First-principles data

LDA predicts that AuCuAl2 (space group P2/m, no. 10) has a volume of 14.5 A^3/atom.
PBEsol+D3(BJ) predicts that Na2Te (space group Fm-3m) has a volume of 29.8 A^3/atom. As measured, Na2Te (Fm-3m) has a volume of 32.60 Å³/atom (diffraction).
GGA-PBE gives rock-salt cadmium(II) oxide a volume of 13.5 A^3/atom. In experiments on it, the volume is 12.95 Å³/atom (diffraction).
PET-OMAD-S (machine-learned potential) predicts that Li2ClF (space group P4/mmm, no. 123) has a volume of 12.7 A^3/atom.
optB86b-vdW gives face-centered cubic titanium a volume of 16.9 A^3/atom. When Ti (P63/mmc) is measured, the volume is 17.64 Å³/atom (diffraction).
GGA-PBEsol gives Ti2CuAl (space group I4/mmm, no. 139) a volume of 14.7 A^3/atom.
r²SCAN predicts that HgF2 (space group Fm-3m) (at 6 GPa) has a volume of 13.6 A^3/atom. Measurements on HgF2 (Fm-3m) at ambient pressure find a volume of 14.17 Å³/atom (diffraction).
PW91 predicts that InW3 (space group Fm-3m, no. 225) has a volume of 17.1 A^3/atom.
GGA-PBEsol predicts that IrCu2 (space group I4/mmm, no. 139) has a volume of 12.4 A^3/atom.
rigid-ion Morse (force field) gives rock-salt strontia (biaxially strained by +1.5% in the (001) plane) a volume of 17.5 A^3/atom. In experiments on unstrained SrO (Fm-3m), the volume is 17.01 Å³/atom (diffraction).
MACE-MPA-0+D3(BJ) (machine-learned potential) predicts that alpha-magnesium dihydride (P = 5 GPa) has a volume of 9.0 A^3/atom. As measured, MgH2 (P42/mnm) at ambient pressure has a volume of 10.27 Å³/atom (diffraction).
PBE+D3 gives 2H-aluminium nitride a volume of 10.5 A^3/atom. In experiments on it, the volume is 10.43 Å³/atom (diffraction).